Computed values

With LAK, we obtain for BaPbTiSnO6 (Pm, #6) a heat of formation of -2.59 eV/atom. Calculations on a (110) slab of half-Heusler LiInSn (11.8 Å film) with PBEsol (remark: doubtful) yield a work function φ of 3.72 eV. With r2SCAN, we obtain for a (001) slab of lautite (CuAsS) (10.9 Å film) a work function φ of 5.01 eV. Experiment gives SnTe (Fm-3m) a bulk modulus of 37.8 GPa (isotropic average of measured elastic constants). With PBE, we obtain for rocksalt SnTe a B0 of 41 GPa. Calculations on a neutral Ge vacancy (next to 3 Se and 3 Te) in SnGe2SeTe2 (P3m1) (24-atom cell, from the pure elements) with LDA yield an energy of formation of 0.49 eV. In the lab, the (110) surface of NiAl (Pm-3m) shows a work function of 4.8 eV (single crystal, (110) face). With r2SCAN, we obtain for a (110) slab of CsCl-type NiAl (10.2 Å film) a work function φ of 4.84 eV. In the lab, LiMgVO4 (Cmcm) shows a = 5.628, b = 8.612, c = 6.238 Å (293 K, diffraction, on the paper's own axes). Calculations on LiMgVO4 (Cmcm, #63) with PBE yield a unit cell dimension a of 5.686 Å, a cell length b of 8.660 Å and a c-axis lattice parameter of 6.283 Å. Calculations on Lu_La in LaAl2Ge2 (P-3m1, #164) (1 in 6) with rev-vdW-DF2 yield an electronic density of states near the Fermi level (within about 0.4 eV) of 0.330 states/eV per atom. Calculations on Ag6BiSbSe6 (R3, #146) with PW91 (remark: doubtful: it includes the strain energy of another functional's geometry) yield a heat of formation of -0.15 eV/atom. Calculations on a (010) slab of LiSbSe2 (P21/m, #11) (14.4 Å film) with rev-vdW-DF2 yield an ionisation energy of 5.18 eV. When bulk InN (P63mc) is measured, the band gap is 0.7 eV (300 K, direct). Calculations on a (10-10) slab of InN (12.3 Å film) with HSE06 yield a calculated direct band gap of 0.911 eV. With SevenNet-0 (machine-learned potential), we obtain for a (10-10) slab of δ-Al3Ni2 (3.5 Å film) a surface energy σ of 1.87 J m-2. With PBEsol, we obtain for a sheet of ZrPtSe4 a mean nearest-neighbour (NN) spacing of 2.562 Å, a thickness t measured between outermost atomic centres of 3.229 Å, an average distance from Pt to its 6 nearest neighbors of 2.538 Å and an average distance from Zr to its 6 nearest neighbors of 2.676 Å. With MACE-MPA-0 (machine-learned potential), we obtain for OsRu3GeSn3 (P1) a heat of formation of -0.02 eV/atom. With PBEsol, we obtain for a (11-20) slab of MnAsO3 (R3m, #160) (5.5 Å film) a mean nearest-neighbour (NN) spacing of 1.827 Å, a height difference between the highest and lowest nuclei in the film of 5.126 Å and a min. internuclear distance of 1.789 Å. Calculations on Ti4Ni4SnGeSi2 (Pm, #6) with revPBE (remark: doubtful: it includes the strain energy of another functional's geometry) yield a formation energy referenced to the Pmn21 phases of Ti2Ni2GeSi and Ti2Ni2SnSi of 10.99 meV atom⁻¹.